* copper(II) tantalate [Immm]: PBE compression modulus 182 GPa
* LiNi2AlO6 [C2/m]: r2SCAN+rVV10 compression modulus 92 GPa
* BaPtGe3 [I4mm]: r2SCAN compression modulus 84 GPa
* YCd2 [P6/mmm]: r2SCAN compression modulus 62 GPa
* PtTaS2 [P63/mmc]: r2SCAN compression modulus 145 GPa
* monoclinic CaSi2O5: PBE compression modulus 161 GPa; vs experimental value: bulk modulus 178.2 GPa (single crystal, single-crystal X-ray diffraction to 5.9 GPa)
* CaMg2Si2 [P4/mmm], spin-unpolarized: r2SCAN compression modulus 59 GPa
* RbNiO2 [C2/m]: r2SCAN+rVV10 compression modulus 41 GPa